Calculations on ClI2Rh [Cmc2_1, #36] with r2SCAN+rVV10 yield an average volume per atom of 29.7 Å³/atom. Calculations on PdSb6 [R-3, #148] with r²SCAN yield an average volume per atom of 26.6 Å³/atom. Experiment gives BiISe (Pnma) a volume of 32.34 Å³/atom (293 K, diffraction). Calculations on BiISe [Pmmn, #59] with r2SCAN+rVV10 yield an average volume per atom of 35.9 Å³/atom. Calculations on Br4Cs3LaO [Cmmm, #65] with r²SCAN yield an average volume per atom of 36.7 Å³/atom. Calculations on IrCd4 [Im-3m] with r²SCAN yield an average volume per atom of 24.1 Å³/atom. With r²SCAN, we obtain for Co2CsSe6Ta [Cm, #8] an average volume per atom of 27.8 Å³/atom. Calculations on BaGa2Te4 [Cccm, #66] with r2SCAN+rVV10 yield an average volume per atom of 34.9 Å³/atom. Calculations on In4LiMg [P4/mmm, #123] with r²SCAN yield an average volume per atom of 22.8 Å³/atom. Calculations on Cl4Cs2Sn [Aea2, #41] with r2SCAN+rVV10 yield an average volume per atom of 37.0 Å³/atom. With r²SCAN, we obtain for skutterudite Os4P12Th an average volume per atom of 15.6 Å³/atom. Calculations on InLiMg2 [Fm-3m, #225] with r²SCAN yield an average volume per atom of 20.6 Å³/atom. Calculations on PbS4SnTa2 [Pmm2, #25] (NSP calculation) with r²SCAN yield an average volume per atom of 21.5 Å³/atom.